r2SCAN gives MgHf3N4 (C2/m) a mean atomic volume of 11 Å3/atom.
LDA gives Hf$_2$Pd$_2$Au (Cmcm, orthorhombic) a mean atomic volume of 17 Å3/atom.
r2SCAN gives Ca2LuSbO6 (R-3) a mean atomic volume of 13 Å3/atom.
r2SCAN predicts that Sc$_2$CoGe$_2$ (C2/m, monoclinic) has a mean atomic volume of 17 Å3/atom.
r2SCAN gives LaAu$_7$Al$_5$ (Imm2, orthorhombic) a mean atomic volume of 18 Å3/atom.
PBEsol predicts that Hf$_2$MnIr (Fm$\bar{3}$m, cubic) has a mean atomic volume of 16 Å3/atom.
PBEsol gives TiVC$_2$ (R$\bar{3}$m, rhombohedral) a mean atomic volume of 9 Å3/atom.
r2SCAN predicts that δ-MoN (P6$_3$mc, hexagonal) has a mean atomic volume of 10 Å3/atom. Experiment gives it a volume of 10.01 Å³/atom (diffraction).
r2SCAN+rVV10 predicts that Cs$_2$Te$_3$ (Immm, orthorhombic) has a mean atomic volume of 43 Å3/atom.
r2SCAN gives Nb$_4$ON$_3$ (I4/mmm, tetragonal) a mean atomic volume of 11 Å3/atom.
r2SCAN gives IrPt (R-3m) a mean atomic volume of 15 Å3/atom.
r2SCAN gives CaS$_3$ (P$\bar{4}$2$_1$m, tetragonal) a mean atomic volume of 21 Å3/atom.
r2SCANh predicts that Zn$_7$Ga$_{16}$SnGe$_8$N$_{32}$ (I$\bar{4}$2m, tetragonal) has a mean atomic volume of 11 Å3/atom.
r2SCAN predicts that Hf$_4$C$_3$N (R$\bar{3}$m, rhombohedral) has a mean atomic volume of 12 Å3/atom.
HSE06 gives WTe$_3$O$_{12}$ (R$\bar{3}$c, rhombohedral) a mean atomic volume of 12 Å3/atom.
r2SCAN gives MgCu$_2$ (Fd$\bar{3}$m, cubic) a mean atomic volume of 14 Å3/atom. Experimentally, MgCu2 (Fd-3m) has a volume of 14.42 Å³/atom (diffraction).